compound; space group; system; theory; calculated band gap [eV]; experiment
MgHg4STe4; Imm2; -3% uniaxial strain along [001]; HISS; 0.69; -
double perovskite Cs₂AgInF₆; -; -; DFT-HSE06; 4.21; -
InGa₂TeSe₂; P3m1; +1.2% biaxial strain in the (0001) plane; HSE06+D3(BJ); 0.67; -
ruthenium diselenide; C2/m; +3.6% shear strain between [001] and [010]; PBEsol+DMFT; 0.29; unstrained RuSe2 (Pa-3): band gap 0.76 eV (single crystal, optical absorption)
ZrPd₃Au₂; Cmmm; -1% biaxial strain in the (001) plane; DFT (LDA); 0.00; -
Cs2KGaF6; Fm-3m; on the lattice of Rb2KGaF6; mBJ; 9.60; -
PbLa2SnO6; R3; -; HISS+SOC; 4.00; -
HfZr₂GeO₈; Cmm2; -; DFT-HSE06; 4.09; -
Na₂ZnGeS₃Te; Cm; on the lattice of Ag2ZnGeS3Te; DFT-HSE06; 1.94; -
ordered Ge₀.₃Si₀.₇; R3m; -; DFT-r2SCAN; 0.68; Ge0.3Si0.7 (alloy, amorphous): optical gap 1.5 eV (film, hydrogenated (a-Si1-xGex:H))
ZrIrCuAl; F4̄3m; -; DFT-HSE06; 0.00; -
Pd₂ZnAl; P4/mmm; -; DFT-HSE06; 0.00; -
Ga₂AlBAs₄; P4̄2m; -; DFT-HSE06; 1.22; -
KLiO; Cmce; -; DFT-r2SCAN; 3.25; -
WHfSe3Te; P3m1; on the lattice of WTiSe3Te; DFT-HSE06; 0.00; -
ZrRuSn; P6̄2m; on the lattice of ZrRuAl; AM05; 0.00; -
LaPd₂Ga; R3̄m; on the lattice of LaPd2Sn; DFT-HSE06; 0.00; -
TiP4; C2/m; -; HISS; 0.00; -
V3Nb5; P4/mmm; on the lattice of V3Mo5; OFR2; 0.00; -
Ba₂IrO₄; I4/mmm; +3.6% shear strain between [100] and [001]; DFT-HSE06; 0.00; Ba2IrO4 (I4/mmm): band gap 0.11 eV (film, 295 K, optical absorption edge)
ordered HgSe₀.₂Te₀.₈; R3m; -; LC-ωPBE; 3.79; -
vanadium; P6/mmm; -; HSEsol; 0.00; V (Im-3m): band gap 0 eV (a metal, no gap)
BaZrAs2O8; C2/m; on the lattice of BaTiAs2O8; GW (G0W0@HSE06); 7.22; -
Mg4SeTe3; R3m; -; M06-2X; 4.80; -
MgAu4Sn; F-43m; -; DFT-r2SCAN; 0.00; -
TiMo7; P4/mmm; -1% biaxial strain in the (001) plane; DFT-PBEsol; 0.00; -
LaAu₂Pb₂; I4/mmm; -; DFT-HSE06; 0.00; -
spinel zinc gallate; -; -1.5% uniaxial strain along [111]; DFT (LDA); 2.54; -
GaAlAs2; Pmn21; -; DD-PBE0; 1.66; -
Tl₂PdHgCl₆; C2/m; -; TASK; 1.80; -
Pb3O4; Pbam; +0.75% biaxial strain in the (100) plane; DFT (LDA); 0.64; unstrained Pb3O4 (P42/mbc): band gap 2.1 eV (diffuse reflectance spectroscopy)
sodium bismuth sulfide; R3̄m; -; HSE12s; 2.13; NaBiS2 (alloy, Fm-3m): band gap 1.4 eV (nanostructure, optical absorption)